Simulation summary

Formula & Space group & System & Theory & Remark & Result & observed \\
\hline
ordered Hg0.2Zn0.8Te(11-20) & #160 & 8.7 Å slab & r2SCAN meta-GGA & - & ⟨dNN⟩ 2.622 Å; extent of the slab's atomic coordinates along the surface normal 7.674 Å; shortest interatomic distance 2.589 Å & - \\
LiLuRhSb & #44 & - & PBEsol+DMFT & - & largest paramagnetic-state d-shell local moment at long times 0.008 Bohr magnetons; largest equal-time local magnetic moment of any d shell 1.134 Bohr magnetons & - \\
ordered GaTe0.625S0.375 & #156 & Sb at the S position (site 2 of 3), 1 out of 9 & HSE06+D3(BJ) & - & calculated widest gap in the density of states around EF 0.595 eV; calculated electronic gap between occupied and empty levels 0.000 eV; largest local magnetic moment (spin contribution) 0.321 Bohr magnetons & - \\
NbSi2TaY2 & #115 & - & DFT (PBEsol) & - & electronic density of states near the Fermi level (within about 0.4 eV) 0.787 states/eV per atom & - \\
SnTi2Zn & #139 & Ta at the Ti position, 1 out of 18 & r2SCAN+D3(BJ)-ATM+SOC & doubtful: it includes the strain energy of another functional's geometry & substitution energy 0.7 eV & - \\
C2CrN2Ni5 & #8 & - & DFT (PBEsol) & - & crystal density 7.742 g cm⁻³; ⟨dNN⟩ 1.923 Å; unit cell dimension a 9.568 Å; cell parameter along the b axis 2.685 Å; lattice constant c 6.658 Å; angle between the a and c axes of the conventional cell 94.46 ° & - \\
Cl2Fe2O4Sr3 & #139 & - & r2SCAN meta-GGA & - & electronic density of states near the Fermi level (within about 0.4 eV) 0.239 states/eV per atom; spin polarization near EF -70.44 %; largest local magnetic moment (spin contribution) 3.488 Bohr magnetons & ordered moment = 2.82 μB (for Fe) \\
CaIn2Pt4Y & #187 & neutral In on the Y site, relative to the pure elements, supercell of 32 atoms & DFT (PBEsol) & - & E_form 2.3 eV & - \\
AgInSn3 & C2/m & (001) surface, 11.6 Å film & r2SCAN meta-GGA & - & electronic density of states near the Fermi level (within about 0.2 eV) 0.377 states/eV per atom & - \\
AlIn2Sb3(100) & #59 & 10.0 Å slab & WC & doubtful: it includes the strain energy of another functional's geometry & E_surf 0.4 J m⁻² & - \\
LiPtSn & #216 & - & HSE12s & - & electronic density of states near the Fermi level (within about 0.4 eV) 0.405 states/eV per atom & - \\
ordered CoGe0.5Si0.5 & #146 & Zn at the Ge position (site 2 of 2), 1 out of 8 & r2SCAN meta-GGA & doubtful: the moment doesn't fit the electron count, so bands are partly filled on this k-mesh & net spin magnetization integrated over the cell 3.838 Bohr magnetons; largest local magnetic moment (spin contribution) 0.839 Bohr magnetons & - \\
Al2CuPt2Ru & #115 & neutral Al self-interstitial, relative to the pure elements, supercell of 24 atoms & r2SCAN+SOC & doubtful: it includes the strain energy of another functional's geometry & E_form -3.0 eV & - \\
Pb3Sr & #221 & - & optB88-vdW & - & bulk modulus K 36 GPa & - \\
Al2AuCu3 & #141 & - & r2SCAN meta-GGA & - & unit cell dimension a 3.738 Å; lattice constant c 23.05 Å; crystal density 9.109 g cm⁻³; ⟨dNN⟩ 2.600 Å; shortest interatomic distance 2.522 Å & - \\
Al3Hf2Ru(10-10) & #194 & 4.5 Å slab & SevenNet-0 (machine-learned potential) & - & E_surf 1.7 J m⁻² & - \\
Cd3Mg3S2Se4 & #8 & neutral missing Mg atom (site 2 of 3), 36-atom supercell & r2SCAN+rVV10 & - & calculated widest gap in the density of states around EF 1.914 eV; calculated electronic gap between occupied and empty levels 0.000 eV & - \\
RuCo4Ni2 & I4mm & (100) surface, 5.0 Å film & BEEF-vdW & doubtful: it includes the strain energy of another functional's geometry & E_surf 2.3 J m⁻² & - \\
Rh2AgZn3 & P4/mmm & neutral Ag-on-Rh antisite, 24-atom cell & HISS & - & electronic density of states near the Fermi level (within about 0.4 eV) 0.182 states/eV per atom & - \\
CuMn5S8 & #119 & Ge at the Mn position (4-fold site), 1 out of 10 & r2SCAN meta-GGA & - & electronic density of states near the Fermi level (within about 0.4 eV) 0.390 states/eV per atom; spin polarization near EF 94.46 %; net spin magnetization integrated over the cell 26.97 Bohr magnetons; largest local magnetic moment (spin contribution) 4.193 Bohr magnetons & - \\
D024 Pt3Zr & #194 & Y at the Zr position (site 2 of 2), 1 out of 8 & HSE06 hybrid DFT & - & substitution energy 0.1 eV & - \\
Ga3NiPt4Y2 & #21 & Al at the Ga position (8-fold site), 1 out of 9 & r2SCAN meta-GGA & - & unit cell dimension a 5.695 Å; cell parameter along the b axis 5.707 Å; lattice constant c 10.94 Å; ⟨d⟩ from the doped site to its 8 NNs 2.675 Å; volume change per atom -0.056 % & - \\
BaPb3O4 & Pm & - & vdW-DF-C09 & - & me* 0.43 m0 & - \\
Pt5Sn & #65 & - & PET-OMAD-S (machine-learned potential) & - & lowest zone-centre optic mode frequency (negative when imaginary) 88.44 cm^-1 & - \\
Ru7Si6Zr4 & #229 & neutral missing Ru atom (12-fold site), 34-atom supercell & r2SCAN meta-GGA & - & electronic density of states near the Fermi level (within about 0.4 eV) 0.565 states/eV per atom & - \\
Nb2Ti(001) & #139 & 9.6 Å slab & r2SCAN+SOC & - & WF 3.7 eV & - \\
ordered Ge0.8Si0.2 & #12 & - & r2SCAN meta-GGA & - & unit cell dimension a 13.18 Å; cell parameter along the b axis 3.978 Å; lattice constant c 9.738 Å; crystal density 4.762 g cm⁻³; ⟨dNN⟩ 2.414 Å; angle between the a and c axes of the conventional cell 119.5 ° & - \\
Li2Nb2SSe3 & #156 & - & r2SCAN meta-GGA & - & orientationally averaged effective hole mass (harmonic average) 0.622 m0 & - \\
Hf2Se8TaTi & #10 & - & r2SCAN+D3(BJ) & - & electronic density of states near the Fermi level (within about 0.4 eV) 0.340 states/eV per atom & - \\
MgS3Zn2 & #44 & - & DFT (PBEsol) & - & mean atomic volume 20 Å³ per atom & - \\
UBi2O6 & P-3m1 & - & r2SCAN meta-GGA & - & mean atomic volume 14 Å³ per atom & - \\
Cu2MgSe4Sn & #31 & - & r2SCAN meta-GGA & doubtful: the gap is so narrow that the bands may be inverted & orientationally averaged effective hole mass (harmonic average) 0.236 m0 & - \\